{"formula": "PtBi2 (platinum dibismuthide)", "sg": "P31m", "xc": "LAK", "N(E) within ~0.2 eV of E_F [states/eV per atom]": 0.443}
{"formula": "BiSbSeTe2", "sg": "P2/m", "xc": "PBE+D3", "ΔE vs. P21/m order [meV/atom]": 0.154}
{"formula": "MgGe2Br6", "sg": "P-3m1", "xc": "vdW-DF", "calculated E_g^dir [eV]": 2.617}
{"formula": "Pb2ZrTiO6", "sg": "Imm2", "case": "+1.5% shear strain between [010] and [001]", "xc": "PBE", "average nearest-neighbor distance [Å]": 2.048, "min. Zr–1NN distance [Å]": 2.007, "distance from zirconium to the furthest atom in its first coordination sphere [Å]": 2.270}
{"formula": "Sn5MgO6", "sg": "P4mm", "xc": "PBE+D3(BJ)", "conduction-band effective mass [m0]": 0.34}
{"formula": "Hg2SSe", "sg": "P3m1", "xc": "PET-OMat-S (machine-learned potential)", "remark": "without LO-TO splitting", "top zone-centre optical mode [1/cm]": 223}
{"formula": "Sc2V2GeSi", "sg": "P4mm", "xc": "r²SCAN", "net spin moment [μ_B/atom]": 0.18}
{"formula": "CsPbF2I", "sg": "Pmmm", "xc": "PET-MAD-S 1.6 (machine-learned potential)", "volume [Å3/atom]": 31.3}
{"formula": "TaWSi2C4", "sg": "P3m1", "case": "-1.6% biaxial strain in the (0001) plane", "xc": "PET-OMat-S (machine-learned potential)", "E_strained − E_unstrained [meV/atom]": 7.265, "average in-plane normal stress (+ tensile, − compressive) [GPa]": -5.788}
{"formula": "InGaAlSb3", "sg": "P3m1", "xc": "PBE", "lowest q = 0 optical phonon frequency ν_opt (minus sign if imaginary) [1/cm]": 34.70}
{"formula": "Sb2TeSe", "sg": "P3m1", "xc": "HSEsol", "remark": "doubtful: the step to a band edge, which was taken from another method's bands, may not hold here", "calculated E_g^dir [eV]": 0.345}
{"formula": "SrCaO2", "sg": "P4/mmm", "xc": "MACE-MPA-0 (machine-learned potential)", "total-energy difference E − E_P-6m2 [meV/atom]": -76.07}
{"formula": "Mn6InSb", "sg": "P-6m2", "case": "spins alternating (0001) planes", "xc": "PW91", "net spin moment [μ_B/atom]": 0.02}
{"formula": "rutile titania", "sg": "P42/mnm", "case": "+0.75% uniaxial strain along [001]", "xc": "GFN1-xTB (tight binding)", "E_strained − E_unstrained [meV/atom]": 0.409, "uniaxial stress (tension positive) [GPa]": 1.850}
{"formula": "MoSeTe", "sg": "P-6m2", "xc": "MACE-MPA-0+D3(BJ) (machine-learned potential)", "volume [Å3/atom]": 22.3}
{"formula": "SrPbS2", "sg": "R-3m", "xc": "PBEsol", "calculated E_g^dir [eV]": 1.647}
{"formula": "SnGeSeTe", "sg": "R3m", "case": "-0.5% biaxial strain in the (11-20) plane", "xc": "PET-OMat-S (machine-learned potential)", "volume [Å3/atom]": 28.3}
{"formula": "B3 beryllium selenide", "case": "-2% uniaxial strain along [110]", "xc": "PBEsol", "calculated bandgap [eV]": 2.26, "experiment": "unstrained BeSe (F-43m): band gap 4.2 eV"}
{"formula": "NaAg3Li4S4", "sg": "P-43m", "xc": "HSE06", "calculated E_g^dir [eV]": 2.138}
{"formula": "RuNiAl2", "sg": "P4/mmm", "case": "-1% biaxial strain in the (110) plane", "xc": "LAK", "N(E) within ~0.2 eV of E_F [states/eV per atom]": 0.325, "mean Fermi velocity ⟨v_F⟩ [10⁵ m/s]": 5.580}
{"formula": "AlBN2", "sg": "P3m1", "case": "+2.4% uniaxial strain along [0001]", "xc": "PBEsol", "a [Å]": 2.839, "lattice constant c [Å]": 4.781, "density [g cm⁻³]": 3.273, "average nearest-neighbor distance [Å]": 1.654, "min. B–1NN distance [Å]": 1.538, "distance from boron to the furthest atom in its first coordination sphere [Å]": 1.538}
{"formula": "Ti2CrN3", "sg": "P-3m1", "xc": "PBEsol", "E_f [eV atom⁻¹]": -1.49}
{"formula": "KGaSe2", "sg": "I-42d", "case": "+2.4% biaxial strain in the (001) plane, other dimensions held", "xc": "HSE06@PBE", "calculated bandgap [eV]": 2.40}
{"formula": "cristobalite-type BAsO4", "sg": "I-4", "xc": "LDA", "volume [Å3/atom]": 11.0, "experiment": "volume 11.26 Å³/atom (diffraction)"}
{"formula": "MgZnGe4O10", "sg": "Amm2", "xc": "SevenNet-0 (machine-learned potential)", "E_f [eV atom⁻¹]": -1.75}
{"formula": "Bi2PbZrO6", "sg": "Pmm2", "xc": "PBEsol", "density [g cm⁻³]": 7.862, "average nearest-neighbor distance [Å]": 2.136, "a [Å]": 3.727, "unit-cell edge length b [Å]": 7.824, "lattice constant c [Å]": 5.885, "mean Zr-site bond distance (CN = 5) [Å]": 2.041}
{"formula": "B2 AuCd", "sg": "Pm-3m", "case": "+1% biaxial strain in the (110) plane, other dimensions held", "xc": "r²SCAN", "N(E) within ~0.2 eV of E_F [states/eV per atom]": 0.239, "mean Fermi velocity ⟨v_F⟩ [10⁵ m/s]": 15.73, "E_strained − E_unstrained [meV/atom]": 2.271, "average in-plane normal stress (+ tensile, − compressive) [GPa]": 2.233}
{"formula": "MgZnO2", "sg": "Pmn21", "xc": "PBEsol", "lowest q = 0 optical phonon frequency ν_opt (minus sign if imaginary) [1/cm]": 71.78, "ε_∞ (isotropic average)": 3.687, "isotropically averaged refractive index n(λ → ∞)": 1.920}
{"formula": "WMoSSe3", "sg": "P3m1", "case": "+1% uniaxial strain along [11-20]", "xc": "PBE+D3(BJ)", "mean lateral strain ε_lat [%]": -0.182}
{"formula": "Ti2Pd2GeSi", "sg": "Pmn21", "xc": "PBE", "E_f [eV atom⁻¹]": -0.78}
{"formula": "MnFeC2O6", "sg": "R-3", "xc": "PBE", "maximum site-projected spin moment [μ_B]": 4.223}
{"formula": "Hf2Ta3WC6", "sg": "C2", "xc": "PBEsol", "remark": "doubtful: it includes the strain energy of another functional's geometry", "E_f [eV atom⁻¹]": -0.73}